Simulation summary

According to PET-OMAD-S (machine-learned potential), TaNbVC2 in R3m (+1.5% uniaxial strain along [0001]) has a volume of 11.8 Å³ per atom.
At the SCAN level, KH2PO3Te in Cm (remark: doubtful) shows a hole mass (harmonic mean over directions) of 1.617 m_e.
According to PBE, Zr3Ag in Pm-3m (-1% biaxial strain in the (001) plane) has a density of states within about 0.2 eV of the Fermi level of 1.291 states/eV per atom and a mean Fermi velocity of 2.888 10⁵ m/s.
According to PBEsol, ordered Ge₀.₂₅Si₀.₇₅O₂ in P2/m (uniaxial strain ε = +3% along [100]) has an energy relative to the unstrained cell of 6.016 meV/atom and a uniaxial stress, positive in tension of 8.177 GPa.
According to PBEsol+D3, ordered Sb₂S₁.₅Se₁.₅ in Pmc2₁ (+3.6% strain along [001], no Poisson relaxation) has a hole mass (harmonic mean over directions) of 0.617 m_e.
At the PBEsol level, HfTaNb₂N₄ in P3m1 shows a volume of 10.9 Å³ per atom.
According to r2SCAN, CaSnO₃ in Pm3̄m (lattice fixed to that of CaTiO₃) (remark: doubtful) has a hole mass (harmonic mean over directions) of 0.965 m_e.
According to PBE, Al₃Ag in Pm3̄m (lattice fixed to that of Pt₃Ag) has an elastic constant C44 of 20.13 GPa, a Poisson's ratio (Hill average) of 0.371, a longitudinal speed of sound in a polycrystal of 5.414 km/s, a transverse speed of sound in a polycrystal of 2.454 km/s and an elastic Debye temperature of 326.8 K.
In experiments on BaIrO3 (Pm-3m), the volume is 13.79 Å³/atom (diffraction). According to PBE, cubic perovskite BaIrO₃ has a volume of 13.6 Å³ per atom.
According to mBJ, Ag2AlInTe4 in I-4 has a hole mass (harmonic mean over directions) of 0.387 m_e.
At the PET-MAD-S 1.6 (machine-learned potential) level, ordered Sn₀.₅Ge₀.₅O₂ in Cmmm (uniaxial strain ε = -1.5% along [010]) shows a volume of 10.5 Å³ per atom.
According to PBE0, Al₃AsSb₂ in I4̄m2 has a calculated smallest direct gap of 2.268 eV.